[PBE] HfIr₃Rh₃As₄ (space group Amm2, orthorhombic), under biaxial strain of -2% in the (100) plane: d_max from Ir to its first coordination shell = 2.987 Å, strain component in the direction normal to (100) = 2.521 %
[r2SCAN] YIn₃N₄ (space group Pm-3m, cubic) (remark: doubtful: so small a gap may close between the k-points): calculated E_gap = 0.06 eV
[MACE-MPA-0 (machine-learned potential)] NiAuSn8 (space group C222), +3% biaxial strain in the (001) plane: volume = 25.5 Å3/atom
[PBE+D3(BJ)] ordered W₀.₇₅Mo₀.₂₅S₁.₅Se₀.₅ (space group Imm2, orthorhombic), under biaxial strain of -2% in the (010) plane: d_max from S to its first coordination shell = 2.399 Å, strain component in the direction normal to (010) = 0.714 %
[optB88-vdW] La₂Ni₂GaAs (space group Imm2, orthorhombic): volume = 21.2 Å3/atom
[revPBE+D3(BJ)] B2 AuMg (space group Pm-3m, cubic), +1.2% [001] uniaxial strain: volume = 16.6 Å3/atom [measured: unstrained AuMg (Pm-3m): volume = 17.31 Å³/atom (diffraction)]
[PBE] SnS₂ (space group I-42d, tetragonal) (remark: without LO-TO splitting): highest phonon wavenumber at q = 0 (without LO–TO splitting) = 338 cm⁻¹ [measured: SnS2 (P-3m1): highest zone-centre phonon = 339 cm⁻¹ (single crystal, room-temperature far-infrared reflectivity)]
[PBE] MoSi₇C₈ (space group R3m, rhombohedral), P = 4 GPa: unit cell dimension a = 3.082 Å, c-axis lattice parameter = 61.88 Å, calculated density = 3.802 g cm⁻³, average nearest-neighbor distance = 1.892 Å, shortest Si–X distance (X in the first shell) = 1.880 Å, d_max from Si to its first coordination shell = 1.904 Å